dinickel germanide (P6_3/mmc), under uniaxial strain of +2% in the [0001] direction by PET-OMAD-S (machine-learned potential) -> volume 11.5 Å³/atom
β-cristobalite silicon dioxide (Fd-3m) by rev-vdW-DF2 -> volume 17.3 Å³/atom; vs lab value: volume 15.04 Å³/atom (diffraction)
α-gallium(III) nitride by GFN1-xTB (tight binding) -> volume 13.0 Å³/atom; vs lab value: volume 11.52 Å³/atom (diffraction)
ordered SnGe0.5Si1.5N4 (C2) by PET-OMat-S (machine-learned potential) -> volume 11.8 Å³/atom
Pt2Mo-type VNi2 (Immm), -0.75% biaxial strain in the (010) plane by PET-OMAD-S (machine-learned potential) -> volume 10.9 Å³/atom; vs lab value: unstrained VNi2 (Immm): volume 11.57 Å³/atom (diffraction)
H2NbBiO6 (R-3) by GGA-PBE -> volume 9.8 Å³/atom
CsCl-type YZn by LAK -> volume 23.9 Å³/atom; vs lab value: volume 22.90 Å³/atom (diffraction)
layered hexagonal AlN (P63/mmc), started as P63/mmc by PET-OMat-S+D3(BJ) (machine-learned potential) -> volume 9.7 Å³/atom; vs lab value: AlN (P63mc): volume 10.43 Å³/atom (diffraction)
Al3InN4 (Pm-3m), -3% uniaxial strain along [110] by DFT-LDA -> volume 9.3 Å³/atom
ordered BiOCl0.75Br0.25 (Amm2), -3% (001) biaxial strain by SevenNet-0+D3(BJ) (machine-learned potential) -> volume 18.9 Å³/atom
BiGaSe2Te (R3m) by PBE+D3(BJ) -> volume 26.0 Å³/atom
GeSn2N4 (Pm) by PET-MAD-S 1.6 (machine-learned potential) -> volume 15.1 Å³/atom
ordered CsBa1.5Sr1.5 (R3m), under uniaxial strain of +1% in the [0001] direction by PET-OMat-S (machine-learned potential) -> volume 67.7 Å³/atom
ordered Cd0.6Zn0.4O (R-3m) by PET-MAD-S 1.6 (machine-learned potential) -> volume 11.6 Å³/atom
marcasite-type ruthenium diphosphide (Pnnm) by r²SCAN -> volume 14.6 Å³/atom; vs lab value: volume 14.42 Å³/atom (diffraction)
zirconium(IV) sulfide (P4_2/nmc) by WC -> volume 20.1 Å³/atom
Pb3ZrHf2O9 (P4/mmm) by SevenNet-0 (machine-learned potential) -> volume 14.5 Å³/atom
palladium monogermanide (Pmma) by PET-OMat-S (machine-learned potential) (remark: doubtful: it relaxed to a cell whose proportions differ from the given one's by over 8%) -> volume 18.0 Å³/atom; vs lab value: PdGe (Pnma): volume 15.75 Å³/atom (diffraction)
CdCl2 (R-3m) by r2SCAN+D3(BJ)-ATM -> volume 25.0 Å³/atom; vs lab value: volume 24.94 Å³/atom (diffraction)
tetragonal BaTiO3 (P4mm), at 8 GPa by PBEsol+U (remark: doubtful) -> volume 12.3 Å³/atom; vs lab value: BaTiO3 (P4mm) at ambient pressure: volume 12.81 Å³/atom (298 K, diffraction)
ordered Ga0.5Al0.5P (P3m1), +2.4% (11-20) biaxial strain by DFT-LDA -> volume 20.6 Å³/atom
ordered Ga1.5Al0.5NP (Cmm2) by MACE-MPA-0 (machine-learned potential) -> volume 15.7 Å³/atom
WReS3Se (P3m1) by PBE+D3(BJ) -> volume 17.6 Å³/atom
nisbite (nickel diantimonide), +2.4% (001) biaxial strain by GGA-PBE -> volume 22.1 Å³/atom; vs lab value: unstrained NiSb2 (Pnnm): volume 20.95 Å³/atom (diffraction)
NbTiN2 (P4/mmm), +2% biaxial strain in the (100) plane by rev-vdW-DF2 -> volume 10.5 Å³/atom
La2ZnVO6 (P4/mmm) by GGA-PBEsol -> volume 11.7 Å³/atom
Li3Al5 (P2/m) by GGA-PBEsol -> volume 16.1 Å³/atom
ordered CdS0.25Se0.25Te0.5 (P3m1), P3m1 site ordering, fraction of unlike pairs = 10% by SevenNet-l3i5 (machine-learned potential) -> volume 32.1 Å³/atom
Ga2AlSbAs2 (I-4m2) by PET-OMAD-S (machine-learned potential) -> volume 24.6 Å³/atom
AgCdVO4 (Pnma) by SevenNet-0 (machine-learned potential) -> volume 14.1 Å³/atom; vs lab value: volume 13.29 Å³/atom (diffraction)
FeCoB (Ima2), +1.5% (001) biaxial strain by GGA-PBEsol -> volume 8.7 Å³/atom
Ru2P (Pnma), +0.5% biaxial strain in the (001) plane by SevenNet-l3i5 (machine-learned potential) -> volume 13.5 Å³/atom; vs lab value: unstrained Ru2P (Pnma): volume 13.09 Å³/atom (diffraction)